First-principles data

- B-V2O5 [C2/c], Co substituting for V, 1 in 8: N12 theoretical widest gap near the Fermi level 0.464 eV, theoretical gap between filled and empty levels 0.464 eV [experiment: undoped V2O5 (orthorhombic layered (Pmmn)): optical gap 2.3 eV (single crystal, 300 K, transmission EELS)]
- SrRh$_2$Ga$_2$(100) slab [P4/nmm], 4.3-Å-thick slab: HLE17 (remark: doubtful) density of states within about 0.2 eV of the Fermi level 0.324 states/eV per atom
- Na$_2$LiBiO$_4$ [Fmmm]: WC (remark: doubtful: it includes the strain energy of another functional's geometry) energy of mixing from Li3BiO4 and Na3BiO4 in the I4/mmm structure 18.88 meV/atom
- B2 GdCu(110) slab, 14.6-Å-thick slab: DFT-PBEsol density of states within about 0.2 eV of the Fermi level 1.055 states/eV per atom, spin polarisation near the Fermi level -11.88 %, largest spin moment on one atom 7.032 μB
- CoS (cobalt monosulfide) [P$\bar{3}$m1], Fe$_{\mathrm{Co}}$, substitution level 1/18: DFT-PBEsol density of states within about 0.4 eV of the Fermi level 0.786 states/eV per atom
- VO$_2$ (vanadium dioxide) [I4/m], (100)-oriented surface, 15.0-Å-thick slab: DFT (LDA) work function 5.80 eV [experiment: VO2 (P21/c): work function 4.81 eV]
- Zr2Pd3NiAl2 [P3m1], neutral Ni vacancy, 32-atom cell: DFT-PBEsol density of states within about 0.4 eV of the Fermi level 0.627 states/eV per atom
- Mg2SeS5 [C2/c]: revTPSS (remark: doubtful: it includes the strain energy of another functional's geometry) energy of formation -0.51 eV per atom